Computed values

crystal  space group  functional  calculated band gap [eV]  expt.
fergusonite YNbO4  -  r2SCAN+rVV10  4.10  band gap 4.4 eV (transmittance)
Hg1 Mg3 O4  #31  HSE06  2.57  -